Sc4In2AsTe in Cmmm / SG4 / formation energy per atom: -0.7 eV per atom
Mo2GaC in R3m / r²SCAN+rVV10 / formation energy per atom: -0.2 eV per atom
Ti2Ga in Immm / hybrid DFT (HSE06) (remark: doubtful: it includes the strain energy of another functional's geometry) / formation energy per atom: -0.4 eV per atom; vs measured: Ti2Ga (P63/mmc): formation enthalpy = -117 kJ/mol (powder, 298 K, direct synthesis calorimetry)
ZrGeO4 in I41/a / LAK (remark: doubtful: it includes the strain energy of another functional's geometry) / formation energy per atom: -2.9 eV per atom
B5N2P2As in R3m / DFT (r2SCAN) / formation energy per atom: -0.1 eV per atom
Ti3Ru in Fm-3m / DFT (LDA) / formation energy per atom: -0.3 eV per atom
TiRhAs in F-43m / OFR2 / formation energy per atom: -0.9 eV per atom
Be2F3I in Cm / PET-MAD-S 1.6+D3(BJ) (machine-learned potential) / formation energy per atom: -2.7 eV per atom
Ba2CdO3 in C2/c / MACE-MPA-0 (machine-learned potential) / formation energy per atom: -2.1 eV per atom
NiCuAl2 in Fm-3m / DFT (PBEsol) / formation energy per atom: -0.5 eV per atom
CdRh2In in Fm-3m / DFT (r2SCAN) / formation energy per atom: -0.4 eV per atom
SiGeS2Se2 in Imma / SCAN (remark: doubtful: it includes the strain energy of another functional's geometry) / formation energy per atom: -0.5 eV per atom